Simulation summary

cubic CrHf₂Pd [No. 225]; PET-OMat-S (machine-learned potential); polycrystalline longitudinal sound velocity: 4.153 km/s; polycrystalline shear wave velocity: 1.949 km/s; elastic-constant Debye temperature TD: 253.1 K
tetragonal PbTe₂ [No. 140]; PBEsol; bulk modulus: 45 GPa
tetragonal AlCr₂Mn₃ [No. 123], +3% biaxial strain in the (001) plane; PBEsol; lowest optical phonon frequency at Γ (imaginary shown as negative): 66.82 cm-1
RbBa2SbO [P4/mmm]; MACE-MPA-0+D3(BJ) (machine-learned potential) (remark: without LO-TO splitting); highest Γ-point phonon frequency: 292 cm-1
tetragonal AgBrFr₂I₅Lu [No. 107]; r2SCAN+SOC; electron effective mass m*: 0.25 m₀
monoclinic K₃Pr₂S₆Y [No. 12]; PET-OMat-S (machine-learned potential); bulk modulus: 40 GPa
cubic MgO₂, -1.5% biaxial strain in the (001) plane, other dimensions held; PBEsol+D3(BJ); calculated VBM–CBM gap: 4.1 eV; vs experimental value: MgO2 (Pa-3): optical gap 4.41 eV (nanostructure, UV-Vis absorption)
orthorhombic AlGa₂InSb₄ [No. 38]; r2SCAN+D4 (remark: doubtful); electron effective mass m*: 0.04 m₀